First-principles data

[r2SCAN meta-GGA] tetragonal Ta-Ru-Co compound TaRuCo2 (P4/mmm, tetragonal): volume = 12.7 Å³ per atom
[vdW-DF] Ti2CuAl (P4/mmm): volume = 15.8 Å³ per atom
[DFT (PBE)] cubic LaH2, +0.5% isotropic strain within the (001) plane: volume = 15.1 Å³ per atom [expt.: unstrained LaH2 (Fm-3m): volume = 15.17 Å³/atom (diffraction)]
[DFT (PBEsol)] rhombohedral calcium mercury oxide CaHgO2 (R-3m, rhombohedral): volume = 17.2 Å³ per atom
[DFT (PBE)] InNb2C MAX phase: volume = 15.9 Å³ per atom
[r2SCAN meta-GGA] hexagonal ReB2 (P63/mmc, hexagonal): volume = 9.1 Å³ per atom [expt.: volume = 9.08 Å³/atom (diffraction)]
[PET-OMAD-S (machine-learned potential)] B2 RuSc: volume = 15.8 Å³ per atom [expt.: volume = 16.43 Å³/atom (diffraction)]
[DFT (PBEsol)] cubic BaSnO3 (Pm-3m), at 5 GPa: volume = 13.6 Å³ per atom [expt.: BaSnO3 (Pm-3m) at ambient pressure: volume = 13.87 Å³/atom (diffraction)]
[SCAN] rocksalt TaC: volume = 11.0 Å³ per atom [expt.: volume = 11.04 Å³/atom (diffraction)]
[MS2] trigonal AlBaGeH (P3m1, trigonal), P = 4 GPa: volume = 19.8 Å³ per atom [expt.: AlBaGeH (P3m1) at ambient pressure: volume = 21.32 Å³/atom (300 K, diffraction)]
[PET-OMAD-S (machine-learned potential)] fluorite-type TiH2: volume = 7.0 Å³ per atom [expt.: volume = 7.42 Å³/atom (diffraction)]
[DFT-LDA] trigonal ordered Mg0.5Zn0.5Se (P3m1, trigonal): volume = 23.5 Å³ per atom
[DFT (PBEsol)] hexagonal ordered Hf0.75Ti0.25B2 (P6/mmm, hexagonal): volume = 9.4 Å³ per atom
[PET-MAD-S 1.6 (machine-learned potential)] Pd2AuAgSn (P3m1): volume = 19.0 Å³ per atom
[DFT (PBEsol)] rhombohedral rubidium lanthanum sulfide RbLaS2 (R-3m, rhombohedral): volume = 29.7 Å³ per atom [expt.: volume = 30.54 Å³/atom (293 K, diffraction)]
[PET-OMat-S (machine-learned potential)] L12 Ag3Mg, -1.6% isotropic strain within the (001) plane: volume = 17.8 Å³ per atom [expt.: unstrained Ag3Mg (Pm-3m): volume = 17.34 Å³/atom (diffraction)]
[PET-OMAD-S (machine-learned potential)] cubic Rh (Fm-3m, cubic): volume = 13.5 Å³ per atom [expt.: volume = 13.75 Å³/atom (diffraction)]
[spline MEAM (force field)] cubic Mo (Im-3m, cubic), P = 10 GPa: volume = 15.3 Å³ per atom [expt.: Mo (Im-3m) at ambient pressure: volume = 15.58 Å³/atom (diffraction)]
[DFT (PBEsol)] tetragonal titanium tantalum carbide TiTaC2 (P4/mmm, tetragonal): volume = 10.5 Å³ per atom
[PET-MAD-S 1.6 (machine-learned potential)] tetragonal tin silicide SnSi5 (I-4m2, tetragonal), +1.5% isotropic strain within the (001) plane: volume = 22.7 Å³ per atom
[PET-OMAD-S (machine-learned potential)] C15 Ru2La (Fd-3m, cubic): volume = 18.4 Å³ per atom [expt.: volume = 19.10 Å³/atom (diffraction)]
[PET-OMAD-S (machine-learned potential)] layered RhLiO2, -1% isotropic strain within the (0001) plane: volume = 9.2 Å³ per atom
[SevenNet-l3i5 (machine-learned potential)] rocksalt HfN (Fm-3m, cubic), +1% uniaxial strain parallel to [001]: volume = 11.7 Å³ per atom [expt.: unstrained HfN (Fm-3m): volume = 11.53 Å³/atom (diffraction)]
[SevenNet-l3i5 (machine-learned potential)] c-BN, +1% isotropic strain within the (001) plane: volume = 6.0 Å³ per atom [expt.: unstrained BN (F-43m): volume = 5.91 Å³/atom (diffraction)]